Computed values

Task: estimate the r²SCAN-L result for YScAl2N4 [R3m] (-2.4% biaxial strain in the (10-10) plane).
Answer: theoretical direct band gap 1.406 eV

Q: What does MGGAC give for Al1 Ga3 O8 Zn2 [#166] (+1.5% biaxial strain in the (0001) plane)?
A: The theoretical direct band gap is 3.679 eV.

Task: estimate the DD-RSH-CAM result for Hf1 Mo2 O8 [#164] (-3.6% biaxial strain in the (0001) plane, other dimensions held).
Answer: theoretical direct band gap 6.479 eV

Task: estimate the GGA-PBEsol result for Sc2O2Se [P-3m1] (-2% uniaxial strain along [0001]).
Answer: theoretical direct band gap 2.066 eV

Task: estimate the HSE result for Hf1 O3 Sr1 [#63].
Answer: theoretical direct band gap 4.815 eV
Experiment gives Hf1 O3 Sr1 (Pnma) a band gap of 6.1 eV (film, spectroscopic ellipsometry).

Task: estimate the TASK result for As4 Cd1 Sn2 Zn1 [#82].
Answer: theoretical direct band gap 0.569 eV

Task: estimate the GW (G0W0@r²SCAN) result for HfSn3S6Se2 [C2/m].
Answer: theoretical direct band gap 1.337 eV

Q: What does GGA-PBEsol give for ZnAs [Pbca] (at 16 GPa) (remark: doubtful: the gap is so narrow that the bands may be crossed or inverted)?
A: The theoretical direct band gap is 1.121 eV.

Q: What does DD-RSH-CAM give for Lu1 Na1 S2 [#166] (-3% biaxial strain in the (0001) plane)?
A: The theoretical direct band gap is 4.711 eV.

Task: estimate the HSE result for As1 Au1 K1 Rb1 [#11] (-2.25% biaxial strain in the (010) plane).
Answer: theoretical direct band gap 1.583 eV

Task: estimate the HSE result for Ga2 N4 Si1 Sr1 [#121].
Answer: theoretical direct band gap 2.798 eV

Q: What does DD-r²SCANH give for Ba1 C1 Cs1 F1 O3 [#187]?
A: The theoretical direct band gap is 8.374 eV.

Q: What does GGA-PBEsol give for As1 Ni1 Sc1 [#216]?
A: The theoretical direct band gap is 1.282 eV.

Task: estimate the DSH result for Ba3 Lu4 O9 [#155].
Answer: theoretical direct band gap 6.030 eV
Experimentally, Ba3 Lu4 O9 (R3) has a band gap of 5.64 eV (powder, diffuse reflectance).

Q: What does r²SCAN give for Cd1 S3 Sr2 [#71]?
A: The theoretical direct band gap is 2.595 eV.

Task: estimate the r²SCAN50 result for Mg3CdTeS3 [R3m] (-0.5% uniaxial strain along [11-20]).
Answer: theoretical direct band gap 4.930 eV

Q: What does BLYP give for zinc-blende BeS [#216] (-1% biaxial strain in the (110) plane)?
A: The theoretical direct band gap is 5.625 eV.

Task: estimate the r²SCAN+D3(BJ) result for Bi1 S1 Sb3 Te5 [#6] (+2.4% uniaxial strain along [001]).
Answer: theoretical direct band gap 0.487 eV

Task: estimate the HISS result for Hf1 Nb2 O7 [#205] (on the lattice of HfV2O7).
Answer: theoretical direct band gap 6.353 eV

Q: What does HSE give for Al1 B2 P3 [#156] (on the lattice of AlB2As3)?
A: The theoretical direct band gap is 2.145 eV.

Q: What does DD-r²SCANH give for Ba1 S4 Sn2 Sr1 [#10] (on the lattice of BaSrSn2Se4)?
A: The theoretical direct band gap is 2.250 eV.

Q: What does HISS+SOC give for N1 O1 Ta1 [#12] (-4.5% uniaxial strain along [001], other dimensions held)?
A: The theoretical direct band gap is 4.215 eV.
As measured, unstrained N1 O1 Ta1 (C2/m) has a smallest direct gap of 2.59 eV (powder, optical).

Task: estimate the PBE0 result for Ag2 Ni1 O4 Pd1 [#10] (-1% biaxial strain in the (001) plane).
Answer: theoretical direct band gap 2.537 eV, E(ε) − E(0) 1.618 meV/atom and average in-plane normal stress (+ tensile, − compressive) -2.032 GPa

Task: estimate the HISS result for AgAuN4Te2 [P-1].
Answer: theoretical direct band gap 1.240 eV

Q: What does HSE give for Al3 P1 Sb2 [#119] (at 1.5 GPa)?
A: The theoretical direct band gap is 1.511 eV.

Q: What does HSE give for Cu1 Lu1 Se2 [#156] (on the lattice of CuGaSe2)?
A: The theoretical direct band gap is 1.449 eV.

Task: estimate the rVV10 result for Li2TeIBr5 [Cm] (+1% uniaxial strain along [100]).
Answer: theoretical direct band gap 1.773 eV

Q: What does r²SCAN give for B2NP [I-42d] (-1% uniaxial strain along [100])?
A: The theoretical direct band gap is 2.717 eV.

Task: estimate the HSE result for wurtzite CdS [#186].
Answer: theoretical direct band gap 2.180 eV
As measured, CdS (P63mc) has a band gap of 2.42 eV (hexagonal).

Task: estimate the HSE result for ordered Li3As0.5Sb0.5 [#187].
Answer: theoretical direct band gap 2.222 eV

Task: estimate the evGW0@r²SCAN result for Ba3PdO4 [I4/mmm].
Answer: theoretical direct band gap 3.357 eV

Task: estimate the HSE result for As2 B3 Bi1 [#156].
Answer: theoretical direct band gap 1.432 eV